Simulation summary

Compound; Space group; Case; expt.; Functional; Remark; Result
Ta2AlC MAX phase; P63/mmc, hexagonal; (10-10)-plane biaxial strain: -1.2%; -; HSE06 hybrid DFT; -; lowest q = 0 optical phonon frequency ν_opt (minus sign if imaginary) 68.56 1/cm
orthorhombic CdHg2ZnTe4; Pmm2, orthorhombic; -; -; PBEsol+D3; -; mean atomic volume 32.2 A^3/atom
hexagonal TiWCAs; P-6m2, hexagonal; -; -; optB88-vdW; -; E_f -0.52 eV/atom
tetragonal MgLaCoAl2; P4/mmm, tetragonal; -; -; GGA-PBEsol; -; E_f -0.34 eV/atom
orthorhombic ordered Sn0.6Si0.4; Imm2, orthorhombic; -; -; PET-OMAD-S (machine-learned potential); -; E_f 0.13 eV/atom
zinc blende Si0.5Ge0.5; -; -; Si0.5Ge0.5 (diamond-type random alloy, Fd-3m): highest zone-centre phonon 490 cm⁻¹ (film, 300 K, Raman scattering); WC; without LO-TO splitting; highest-frequency Γ mode without LO–TO splitting 409 1/cm
rhombohedral MgCdC2N4; R-3m, rhombohedral; superlattice with a 1 + 1 repeat; -; MS2; -; orientationally averaged effective hole mass (harmonic average) 1.188 m_0
tetragonal Cs2BiOF5; I4mm, tetragonal; same cell size and shape as Cs2SbOF5; -; HSEsol; -; computed min. direct gap 3.573 eV
monoclinic TiIn3N4; Pm, monoclinic; -; -; GGA-PBEsol; -; bulk modulus B_0 132 GPa
herzenbergite (tin(II) sulfide); -; (100)-plane biaxial strain: +1%; unstrained SnS (orthorhombic, Pnma): smallest direct gap 1.3 eV (approximate); HSE06 hybrid DFT; -; computed min. direct gap 1.800 eV
Sc3AlGeO8; Cm; -; -; GGA-PBEsol; doubtful: the cell and its end members may not have kept one structure; mixing energy relative to Al4GeO8 and Sc4GeO8 in the C2/m structure 49.99 meV/atom
tetragonal Ir3Li; P4/mmm, tetragonal; -; -; SCAN; -; computed energy gap 0.00 eV
cubic mercury(II) fluoride; -; -; volume 14.17 Å³/atom (diffraction); GGA-PBEsol; -; mean atomic volume 14.2 A^3/atom
TiFe2Cr; P4/mmm; -; -; PBEsol+SOC; -; net spin moment 0.49 μB/atom
Ta3Nb3As3Sb2P; C2; -; -; PET-MAD-S 1.6 (machine-learned potential); -; lowest q = 0 optical phonon frequency ν_opt (minus sign if imaginary) 82.61 1/cm
orthorhombic TaTiMo2P4; Pmm2, orthorhombic; -; -; HSE06 hybrid DFT; -; computed energy gap 0.00 eV